Calculated properties

Crystal & Space group & System & Theory & Remark & Result & experiment \\
\hline
Sb2 Te3 & #166 & - & optB88-vdW & - & formation enthalpy -0.1 eV per atom & formation enthalpy = -57 kJ/mol (trigonal) \\
HfPt3Te8 & C2/m & - & PBE+D3(BJ) & - & formation enthalpy -0.4 eV per atom & - \\
Al1 Ga7 P8 & #115 & -1.2% biaxial strain in the (001) plane & DFT (PBEsol) & - & cell length a 3.804 angstrom; unit cell dimension c 21.99 angstrom; calculated density 3.981 g/cm^3; average nearest-neighbor distance ⟨d_NN⟩ 2.346 angstrom; shortest Ga nearest-neighbour distance 2.345 angstrom; d_max from Ga to its first coordination shell 2.348 angstrom & - \\
anatase-type SnO₂ & - & - & r2SCAN+D3(BJ) & doubtful: it includes the strain energy of another functional's geometry & relative energy E_rel (reference: P6222 structure) -482.2 meV/atom & - \\
Al1 Cu2 Ir1 & #160 & - & DFT-LDA & - & DOS within ~0.2 eV of E_F 0.444 states/eV per atom & - \\
Ge5Si & I-4m2 & - & HSE06 hybrid DFT & - & calculated E_g^dir 1.102 eV & - \\
Ge3 La10 Si3 & #189 & on the lattice of Y10Ge3Si3 & rev-vdW-DF2 & - & DOS within ~0.4 eV of E_F 0.919 states/eV per atom & - \\
CoBr2 & P-3m1 & on the lattice of FeBr2 & rev-vdW-DF2 & - & total magnetic moment per atom 1.0 μB/atom & - \\
Si3 Sr5 & #140 & +1.5% biaxial strain in the (001) plane & r2SCAN meta-GGA & - & V/N 33 Å³ per atom & unstrained Si3 Sr5 (I4/mcm): volume = 32.17 Å³/atom (298 K, diffraction) \\
As2 O7 Si1 & #176 & - & DFT (PBE) & doubtful & minimum optical phonon frequency ω_min at the Γ point (imaginary modes negative) -43.79 cm^-1 & - \\
Mo1 N2 Nb1 & #164 & -4.5% uniaxial strain along [0001] & DFT (PBEsol) & - & V/N 10 Å³ per atom & - \\
Cd1 Co1 F4 & #65 & - & DFT (PBEsol) & without LO-TO splitting & highest Γ-point phonon frequency 479 cm^-1 & - \\
Mg1 O2 Zn1 & #31 & +0.5% biaxial strain in the (001) plane & DFT (PBE) & - & calculated band gap E_g 1.8 eV & Mg0.5Zn0.5O (alloy): band gap = 4.5 eV (film, metastable solid solution) \\
Mo7 W1 & #10 & +1.2% biaxial strain in the (100) plane & DFT (PBE) & - & DOS within ~0.2 eV of E_F 0.621 states/eV per atom & - \\
N3 Nb1 Ti2 & #47 & - & r2SCAN meta-GGA & - & V/N 10 Å³ per atom & - \\
SiGe & P3m1 & +1.2% biaxial strain in the (0001) plane & DFT (PBEsol) & - & V/N 22 Å³ per atom & - \\
La1 O8 Ta2 Y1 & #3 & - & MACE-MPA-0 (machine-learned potential) & - & minimum optical phonon frequency ω_min at the Γ point (imaginary modes negative) 86.73 cm^-1 & - \\
BaSrZr2O6 & Amm2 & -0.5% biaxial strain in the (001) plane & DFT-LDA & - & cell length a 8.200 angstrom; length of lattice vector b 5.801 angstrom; unit cell dimension c 5.877 angstrom; calculated density 5.981 g/cm^3; average nearest-neighbor distance ⟨d_NN⟩ 2.179 angstrom; shortest Zr nearest-neighbour distance 2.031 angstrom & - \\
Be5 O6 Zn1 & #8 & +2% biaxial strain in the (001) plane, other dimensions held & RPBE & - & calculated band gap E_g 4.1 eV & - \\
Se1 Te1 Zn2 & #156 & - & DFT (PBEsol) & - & formation enthalpy -0.5 eV per atom & - \\
NbMoS4 & P2/m & - & DFT-LDA & - & V/N 18 Å³ per atom & - \\
As1 Ga1 P2 & - & 2D sheet, +1.5% uniaxial strain along a shortest lattice vector & WC & - & energy relative to the unstrained structure 1.562 meV/atom; uniaxial stress (tension positive) 1.059 N/m & - \\
Ir2 Ni1 Pd3 Si3 & #6 & - & r2SCAN meta-GGA & - & calculated band gap E_g 0.0 eV & - \\
N6 Ta5 & #193 & - & DFT (PBEsol) & - & V/N 11 Å³ per atom & volume = 10.92 Å³/atom (diffraction) \\